Calculated properties

La2Pd2PAsO2 (space group P4mm) by PBEsol -> density of states within about 0.4 eV of the Fermi level 0.410 states/eV per atom
InRhLa4 (space group C2/c), Al_In, substitution level 1/4 by mBEEF -> density of states within about 0.4 eV of the Fermi level 0.971 states/eV per atom
In6N2P3Sb (space group Pm) by PBEsol -> density of states within about 0.4 eV of the Fermi level 0.112 states/eV per atom
Zr2PdSi2 (space group Immm), neutral Pd vacancy, 35-atom cell by LDA -> density of states within about 0.4 eV of the Fermi level 0.642 states/eV per atom
1T-VS2, Al_V, x_Al = 11.1% by r²SCAN+SOC -> density of states within about 0.4 eV of the Fermi level 0.457 states/eV per atom, net spin moment of the cell 7.17 μB, largest spin moment on one atom 1.223 μB, largest orbital moment on one atom, in size 0.016 μB
HfPt4Se9Te (space group P3m1), neutral Se vacancy (site 1 of 9), 45-atom cell by r²SCAN+D3(BJ) -> density of states within about 0.4 eV of the Fermi level 0.216 states/eV per atom
AgHfSc (space group Pnma) by WC -> density of states within about 0.4 eV of the Fermi level 1.036 states/eV per atom
Ir4Mo11La (space group P1), middle dopant–dopant configuration by MS1 (remark: doubtful: the cells may differ in a second way, such as a distortion that only some of them made, so their differences needn't come from the stated change) -> density of states within about 0.4 eV of the Fermi level 0.957 states/eV per atom
MoW4Nb (space group P3m1), neutral V_Mo, 36-site supercell by PBEsol -> density of states within about 0.4 eV of the Fermi level 0.526 states/eV per atom
L12 NbRu3 (space group Pm-3m), Si substituting for Nb, 25% Si by LDA -> density of states within about 0.4 eV of the Fermi level 1.044 states/eV per atom
Sn7Ir5 (space group I4mm) by PBEsol -> density of states within about 0.4 eV of the Fermi level 0.391 states/eV per atom
Al2Cu2Ca (space group I4/mmm), Ge_Al, substitution level 1/10 by PBEsol -> density of states within about 0.4 eV of the Fermi level 0.466 states/eV per atom
Pt9Mn2Hf (space group P4/mmm), Ag_Pt (site 4 of 4), x_Ag = 5.56% by PBEsol -> density of states within about 0.4 eV of the Fermi level 0.649 states/eV per atom, spin polarisation near the Fermi level 34.22 %, net spin moment of the cell 16.93 μB, largest spin moment on one atom 3.838 μB
Ag3CuAl2 (space group P3m1) by HSE06 -> density of states within about 0.4 eV of the Fermi level 0.249 states/eV per atom
Ir7Y3B2 (space group C2/m), neutral V_B, 36-site supercell by r²SCAN+SOC -> density of states within about 0.4 eV of the Fermi level 0.743 states/eV per atom
magnetite (Fe3O4) (space group Fd-3m), Re_Fe (6-fold site), x_Re = 16.7% by WC (remark: doubtful) -> density of states within about 0.4 eV of the Fermi level 0.733 states/eV per atom, spin polarisation near the Fermi level -83.84 %, net spin moment of the cell 19 μB, largest spin moment on one atom 3.316 μB
AlFe (space group Pm-3m) by HSE06 -> density of states within about 0.4 eV of the Fermi level 0.752 states/eV per atom, spin polarisation near the Fermi level -83.27 %, largest spin moment on one atom 0.984 μB; vs measured: ordered moment = 0 μB (for Fe)
ZrHf5C3N3 (space group P3m1), neutral V_Hf (site 5 of 5), 36-site supercell by HSE06 -> density of states within about 0.4 eV of the Fermi level 0.131 states/eV per atom
Ba3CaPt6Cu2 (space group R3m) by r2SCAN -> density of states within about 0.4 eV of the Fermi level 0.391 states/eV per atom, shear modulus (Hill average) 36.22 GPa, Young's modulus (Hill average) 97.37 GPa, energy of mixing from Ca2Pt3Cu and Ba2Pt3Cu in the R-3m structure 15.99 meV/atom, Poisson's ratio (Hill average) 0.344, longitudinal speed of sound in a polycrystal 3.566 km/s
Ti4C2SbP (space group P-6m2), neutral Sb_P, 32-site supercell by AM05 -> density of states within about 0.4 eV of the Fermi level 0.519 states/eV per atom
AlGa2LaMg (space group I-4m2), neutral Al_Mg, 25-site supercell by LDA -> density of states within about 0.4 eV of the Fermi level 0.416 states/eV per atom
W2TaHfSi2 (space group Fmm2), Ti_W, x_Ti = 25% by r²SCAN+SOC -> density of states within about 0.4 eV of the Fermi level 0.568 states/eV per atom
PtInF6 (space group P-1), neutral Li interstitial, 32-atom cell by SCAN+rVV10 -> density of states within about 0.4 eV of the Fermi level 0.323 states/eV per atom
NiRuGe4 (space group Fmmm), neutral V_Ge, 24-site supercell by r²SCAN+rVV10 -> density of states within about 0.4 eV of the Fermi level 0.400 states/eV per atom